Computed values

DFT (PBEsol) gives the tetragonal hafnium oxide(100) surface (5.3-Å-thick slab) an ionization potential of 4.62 eV. DFT (LDA) gives the CSi₇(112̄0) surface (R3m) (3.7-Å-thick slab) an ionization potential of 5.28 eV. DFT (LDA) predicts that the Pb₂SSe(112̄0) surface (R3̄m) (4.3-Å-thick slab) has an ionization potential of 4.91 eV. Experimentally, the (110) surface of ZnS (F-43m) has an ionisation energy of 7.5 eV ((110) face, photoemission). DFT (PBEsol) predicts that the (110) face of sphalerite (zinc sulfide) (5.7-Å-thick slab) has an ionization potential of 5.99 eV. DFT (LDA) gives the beta-gallium oxide(100) surface (C2/m) (11.9-Å-thick slab) an ionization potential of 7.39 eV. DFT (LDA) predicts that a freestanding sheet of yttrium(III) selenide (R3̄m) (1-layer) has an ionization potential of 6.85 eV. DFT (PBEsol) gives the AlYN₂(112̄0) surface (R3m) (5.1-Å-thick slab) an ionization potential of 3.61 eV. DFT (LDA) gives a freestanding sheet of hafnium disulfide an ionization potential of 6.46 eV. r2SCAN+D4 gives a (110)-oriented film of cesium iodide (about 11 Å thick, with thallium in place of the outermost cesium) an ionization potential of 6.05 eV. r2SCAN+D4 gives a sheet of Bi4SeS5 (Pm) (2 layers) (remark: doubtful) an ionization potential of 6.07 eV. DFT (PBE) gives the (110) surface of Mg3ZnO4 (P4/mmm) (6.3 Å film) an ionization potential of 4.61 eV. When SnO2 (P42/mnm) is measured, the ionisation energy is 7.9 eV (valence band maximum relative to vacuum). DFT (LDA) predicts that the (001) surface of alpha-PbO2-type SnO2 (Pbcn) (10.5 Å film) has an ionization potential of 7.48 eV. When MoTe2 (P63/mmc) is measured, the ionisation energy is 4.9 eV ((0001) face, photoemission). DFT (LDA) predicts that a freestanding sheet of 3R-molybdenum ditelluride (4 monolayers) (remark: doubtful) has an ionization potential of 5.09 eV. DFT (PBEsol) predicts that the Ag₃CsS₂(100) surface (C2/m) (21.9-Å-thick slab) has an ionization potential of 4.02 eV. DFT (LDA) gives a sheet of 2H-WTe2 (P63/mmc) (2 layers) an ionization potential of 4.92 eV. In the lab, MoO3 (Pnma) shows an ionisation energy of 9.5 eV. rev-vdW-DF2 gives a freestanding sheet of molybdite (molybdenum trioxide) (2 monolayers) an ionization potential of 8.67 eV.